Computed values

When CsPbBr3 (I4/mcm) is calculated with PBEsol (remark: doubtful), the total energy with respect to the Pnma structure is 7.62 meV atom⁻¹.
When WP2 (Cmc21) (+3.38% shear strain between [100] and [010]) is calculated with MACE-MPA-0 (machine-learned potential), the strain-induced change in total energy is 5.742 meV atom⁻¹ and the shear component of the stress tensor is 3.727 GPa.
Experiment gives unstrained MnPd2Al (cubic, Pm-3m) an ordered moment of 4.4 μB (for Mn, 4.2 K). We ran PBEsol on MnPd2Al (Fm-3m, #225) (lattice fixed to that of MnCu2Al) and found that its electronic DOS in a window of about ±0.2 eV centered on the Fermi energy is 0.477 states/eV per atom, its Fermi-surface average of vF is 5.829 10⁵ m/s, its spin polarisation near the Fermi level is -24.22 % and its maximum spin magnetic moment on a single atom is 3.506 Bohr magnetons.
When YSc2N3 (I4/mmm, #139) is calculated with r2SCAN (remark: doubtful), the electron band mass is 0.23 m_0.
We ran r2SCAN+rVV10 on RbY2CuS4 (Cmcm, #63) and found that its calculated bandgap energy is 1.16 eV.
When TiVO4 (Pmn21) is calculated with PBEsol, the largest O–ligand distance in the first coordination shell is 1.950 Å.
When La2CoCuSb4 (P-4m2, #115) ((001) plane strained biaxially by +1.5%) is calculated with PBEsol, the average volume per atom is 24.2 Å3/atom.
When Rb2SnBrClI4 (I4mm, #107) is calculated with r2SCAN+D3(BJ), the E_f is -1.41 eV/atom.
We ran GFN1-xTB (tight binding) on Ga5N4As (R3m) (remark: without LO-TO splitting) and found that its top zone-centre optical mode is 471 cm^-1.
We ran r2SCAN on MoRu2Ni (P-6m2, #187) and found that its E_f is 0.16 eV/atom.
We ran r2SCAN on Cr3MoO12 (Pmm2, #25) and found that its average volume per atom is 13.6 Å3/atom.
In experiments on unstrained GeO2 (rutile, P42/mnm), the band gap is 4.68 eV. We ran PBEsol on rutile GeO2 (P42/mnm) (-0.5% biaxial strain in the (001) plane) and found that its calculated lowest direct band-gap energy E_dir is 1.607 eV.
When ScTaO4 (P-4m2) is calculated with HSEsol, the calculated bandgap energy is 3.98 eV.
Experiment gives Rb2SnO2 (P212121) a volume of 24.10 Å³/atom (diffraction). We ran r2SCAN on Rb2SnO2 (P2_12_12_1, #19) and found that its average volume per atom is 24.4 Å3/atom.
We ran r2SCAN on cubic WO3 (remark: doubtful) and found that its reciprocal of the direction-averaged inverse hole effective mass is 1.643 m_0.
We ran PBEsol on ordered Sc2Hf0.5Zr0.5O5 (Amm2, #38) ((001) plane strained biaxially by -1%) and found that its largest Sc–ligand distance in the first coordination shell is 2.269 Å and its lattice strain Δd/d0 of the (001) planes is 0.842 %.
When ordered Hg0.5Zn0.5S (P3m1, #156) ((0001) plane strained biaxially by -1%) is calculated with vdW-DF2, the calculated bandgap energy is 0.00 eV.
We ran GW (G0W0@PBE) on ordered W0.5Mo0.5SeTe (P3m1, #156) ((0001) plane strained biaxially by +3%) and found that its calculated bandgap energy is 0.72 eV.
We ran SCAN on Cs2ZrF4Br2 (P4/mmm, #123) (uniaxial strain ∥ [001]: +2%, transverse dimensions constant) (remark: doubtful: it includes the strain energy of another functional's geometry) and found that its strain-induced change in total energy is 3.581 meV atom⁻¹.
Experiment gives NbCr2 (Fd-3m) a volume of 14.13 Å³/atom (diffraction). When C15 NbCr2 (Fd-3m, #227) is calculated with PET-OMat-S (machine-learned potential), the average volume per atom is 14.0 Å3/atom.
When Al3AsSb2 (Imm2, #44) ((001) plane strained biaxially by +1.6%) is calculated with LDA, the largest Sb–ligand distance in the first coordination shell is 2.669 Å and the lattice strain Δd/d0 of the (001) planes is -1.682 %.
When ordered In0.25Al0.75P (R3m, #160) is calculated with HSE06, the calculated bandgap energy is 1.90 eV.
When ordered Y3Sc0.5Ga0.5N4 (C2/m, #12) is calculated with PBE, the cell length a is 22.10 Å, the cell length b is 3.381 Å, the c lattice constant is 5.930 Å, the crystallographic density Dx is 5.729 g/cm³, the average nearest-neighbor distance is 2.360 Å and the conventional-cell β is 96.03 deg.
When Cd4Se2STe (Pmm2) (-1.5% uniaxial strain along [100]) is calculated with r2SCAN, the calculated bandgap energy is 0.74 eV.